Computed values

Ca1 Cd1 F4 (101) surface (P4/mmm), film 9.5 angstroms in thickness / DFT (PBE) / ionization potential: 8.00 eV
Bi1 Sb3 Te6 (Pm) / DFT (LDA) (remark: doubtful: it includes the strain energy of another functional's geometry) / heat of formation: -0.14 eV atom⁻¹
Ge2BiSb3Se8 (Cm) / DFT (PBEsol) / volume: 26.8 Å³/atom
ordered Ge0.5SiSn0.5C (11-20) surface (P3m1), film 3.5 angstroms in thickness / DFT (PBE) / ionization potential: 4.64 eV
Heusler MnNi2Al (110) surface, film 4.0 angstroms in thickness / DFT (PBEsol) / work function φ: 4.61 eV
pyrochlore La2Ti2O7, neutral vacancy on the lanthanum sublattice (V_{La}), periodic cell with 44 atoms / DFT (r2SCAN) (remark: doubtful: the moment doesn't fit the electron count, so bands are partly filled on this k-mesh) / M_tot per cell: 2.892 μB / maximum atom-resolved spin moment: 0.498 μB
InGaAlAs3 (P3m1) / DFT (LDA) (remark: doubtful: it includes the strain energy of another functional's geometry) / heat of formation: -0.30 eV atom⁻¹
Nb1 W1 (Cmmm) / DFT (PBEsol) / volume: 16.4 Å³/atom
ordered Sn0.5Ge0.5O2 (Cmmm) / DFT (PBEsol) / volume: 10.8 Å³/atom
Bi2 Ni1 Pd1 (10-10) surface (P-3m1), film 11.0 angstroms in thickness / DFT (PBE) / E_surf: 0.64 J m-2
Ag1 Ti3 (Pm-3m) / DFT (r2SCAN) / volume: 17.0 Å³/atom; vs experiment: Ag1 Ti3 (P4/mmm): volume = 17.31 Å³/atom (diffraction)
W3Ag2 (Fmmm), (010) surface, 8.9 Å film / AM05 / D(E) averaged from about 0.2 eV below to about 0.2 eV above E_F: 0.758 states/eV per atom
Ga2 In2 K1 (100) surface (I4/mmm), film 4.6 angstroms in thickness / DFT (PBEsol) / mean distance to the closest neighbouring atom: 2.813 Å / vertical distance between the film's topmost and bottommost nuclei: 3.017 Å / min. internuclear distance: 2.492 Å
C2 Ta1 V1 (P4/mmm), neutral vacancy on the carbon sublattice (v_{C}) (next to 4 Ta and 2 V), periodic cell with 32 atoms / DFT (PBEsol) / avg. 1NN radial relaxation around the defect (+ outward, − inward): 0.093 Å / maximum change in position of a host atom: 0.134 Å
N2 Ta1 V1 (Cm) / WC (remark: doubtful: it includes the strain energy of another functional's geometry) / heat of formation: -1.18 eV atom⁻¹
ordered Bi2Se0.5S2.5 (Pm), nanosheet, 2 ML / r²SCAN+D4 / cleavage energy: 0.24 J m-2